First-principles data

DyAgSi (P6̄2m) was studied in r2SCAN meta-GGA, where its bulk modulus K equals 97 GPa.
Within r2SCAN meta-GGA, LuZrCo₄B₄ (P4/mmm) is found to have a bulk modulus K of 179 GPa.
Within r2SCAN meta-GGA, HfGeO4 (I41/amd) is found to have a bulk modulus K of 222 GPa. When HfGeO4 (I41/a) is measured, the bulk modulus is 242 GPa.
Sc₃TiO (Pm3̄m) was studied in r²SCAN+rVV10, where its bulk modulus K equals 97 GPa.
Within r2SCAN meta-GGA, B2 YZn (Pm3̄m) is found to have a bulk modulus K of 66 GPa. Experiment gives YZn (Pm-3m) a bulk modulus of 64.2 GPa (single crystal, from single-crystal elastic constants).
ScBO₃ (C2/c) was studied in r2SCAN meta-GGA, where its bulk modulus K equals 197 GPa. Measurements on ScBO3 (R-3c) find a bulk modulus of 166 GPa (synchrotron powder XRD in a diamond anvil cell at room temperature).
MgCoSi2 (Cmcm) was studied in r2SCAN meta-GGA, where its bulk modulus K equals 120 GPa.
La6CoPb2 (Fm-3m) was studied in r2SCAN meta-GGA, where its bulk modulus K equals 38 GPa.
KLaAu2Sb2 (P-3m1) was studied in r2SCAN meta-GGA, where its bulk modulus K equals 41 GPa.
Co7NiSi16 (Fm-3m) was studied in DFT (PBEsol), where its bulk modulus K equals 194 GPa.
SrBe₃O₄ (P6̄2c) was studied in r2SCAN meta-GGA, where its bulk modulus K equals 148 GPa.
Ca₇MgNb₈F₄₈ (P1̄) was studied in r2SCAN meta-GGA, where its bulk modulus K equals 6 GPa.
Fe₈Pt (I4/mmm) was studied in r2SCAN meta-GGA, where its bulk modulus K equals 192 GPa.
KDyO₂ (R3̄m) was studied in r2SCAN meta-GGA, where its bulk modulus K equals 91 GPa.
Within r2SCAN meta-GGA, LaPdAs (P6₃/mmc) is found to have a bulk modulus K of 99 GPa.
Within r2SCAN meta-GGA, TiNiRh2 (P4/mmm) is found to have a bulk modulus K of 232 GPa.